First-principles data

At the r²SCAN+U+rVV10 level, CoO2 (C2/m) shows a density of states effective mass of holes of 3.9 mₑ, a Nv at 300 K of 1.9e+20 cm^-3 and a VB1–VB2 splitting in the spin channel of the VBM of 0.14 eV. At the r2SCAN level, DyErO2Te (P21/m) shows an energy separation between the two highest valence bands of 0.27 eV. When Co0.25Pt0.75 (Pm-3m) is measured, the saturation moment per atom is 0.61 μB. According to r2SCAN, CoPt3 (P63/mmc) has a total magnetic moment per atom of 0.81 μB/atom. At the r2SCAN level, WCo2Ni (P4/mmm) shows an ε2 at 0.5 eV excluding the intraband (Drude) term of 62, an ε2 at 0.75 eV excluding the intraband (Drude) term of 47, an ε2 at 1 eV excluding the intraband (Drude) term of 40, an ε2 at 1.25 eV excluding the intraband (Drude) term of 48, an ε2 at 1.5 eV excluding the intraband (Drude) term of 53 and an ε2 at 2 eV excluding the intraband (Drude) term of 46. At the r2SCAN level, SrCu9Ge4 (I4/mcm) shows a shear modulus μ of 59.5 GPa, an E-modulus of 153 GPa, a Poisson's ratio ν of 0.29, a density of 7.87 g/cm3, a bulk modulus B of 119 GPa and a universal anisotropy of 0.15. At the r²SCAN+rVV10 level, Ba2PaP3 (C2/m) shows a hull distance of 0.0 meV/atom, an atomisation energy per atom of 5.03 eV per atom, a density of 5.58 g/cm3 and an energy of formation including the spin-orbit interaction of -1.381 eV per atom. At the r2SCAN level, Sc3Co2Ga4 (C2/m) shows a shear modulus μ of 53.0 GPa, an E-modulus of 133 GPa, a Poisson's ratio ν of 0.26, a density of 5.80 g/cm3, a bulk modulus B of 89.9 GPa and a universal anisotropy of 0.76. At the r2SCAN level, Mg2PdAu4 (I4/mmm) shows a real part of the dielectric constant at a wavelength of 633 nm of -12 and an absorptive part ε2 of the complex permittivity for 633 nm light of 15. At the r²SCAN+rVV10 level, Sn2Se3 (Pnma) shows a K0 of 28 GPa. According to r²SCAN+U, K3Ca2PuO6 (C2/m) has a total magnetic moment per atom of 0.25 μB/atom. According to r2SCAN, Fe7Ge (I4/mmm) has a Vzz at the Ge nucleus of 0.70 ×10²¹ V/m², an asymmetry parameter of the electric field gradient at Ge of 0.00, a magnitude of e²qQ/h at the Ge site of 3.30 MHz and a highest pure quadrupole resonance frequency of germanium of 0.550 MHz. At the r2SCAN level, IrPdZn4 (C2/m) shows a D(EF) with spin-orbit interaction of 0.32 per eV per atom. According to r2SCAN, CaRhIr2Al4 (R-3m) has a resistivity–mean free path product along the worst axis of 170 ×10⁻¹⁶ Ω m². According to r2SCAN, Mg3Pd20Si6 (Fm-3m) has an average atomic basin volume of magnesium from Bader analysis of 6.2 Å^3, an average atomic basin volume of palladium from Bader analysis of 18.2 Å^3 and an average atomic basin volume of silicon from Bader analysis of 9.4 Å^3. According to r2SCAN, Sr2Ag3RuO6 (C2/m) has a largest sphere-integrated spin magnetic moment of 1.59 μB. At the HSE06 level, FrTlS (Pnma) shows a computed lowest direct bandgap of 2.35 eV, a computed electronic band gap Eg with SOC included of 2.18 eV and a computed minimum direct band gap with spin-orbit coupling of 2.30 eV.